Crystal  Symmetry  System  Method  Result  lab value
alpha′-gallium(III) sulfide  Cc  -0.5% [010] uniaxial strain  M11  theoretical smallest direct gap 7.836 eV  unstrained Ga2S3 (Cc): band gap 3.2 eV
In2Al2PAs3  Cm  -  DFT-HSE06  theoretical smallest direct gap 1.458 eV  -
Te2O3F2  P-1  -  rVV10  theoretical smallest direct gap 3.122 eV  -
PbCdSTe  R3m  -  DFT-HSE06  theoretical smallest direct gap 2.034 eV; hole mass (harmonic mean over directions) 0.498 m_e  -
Sr4ZnO5  I4/mmm  -  MGGAC  theoretical smallest direct gap 3.101 eV  -
BTe  R3m  -  r2SCAN+rVV10  theoretical smallest direct gap 2.666 eV  -
ScIn2AlN4  R-3m  -  DD-PBE0  theoretical smallest direct gap 2.721 eV  -
ZnGa2SiAs4  I-42m  -2% biaxial strain parallel to (100)  r2SCAN+D4  theoretical smallest direct gap 1.300 eV  -
NaK3ZrSe4  P-43m  constrained to the NaAg3ZrSe4 lattice  HLE16  theoretical smallest direct gap 1.903 eV  -
K2GeBr4  C2/m  -1% biaxial strain in the (001) plane  DFT (LDA)  theoretical smallest direct gap 2.488 eV  -
zinc-blende aluminum nitride  -  -1.5% biaxial strain parallel to (001)  TASK  theoretical smallest direct gap 5.886 eV  AlN (F-43m): smallest direct gap 5.93 eV (film, spectroscopic ellipsometry)
AlSbO4 (aluminum antimonate)  Cmcm  constrained to the AlAsO4 lattice  DFT-HSE06  theoretical smallest direct gap 3.395 eV  -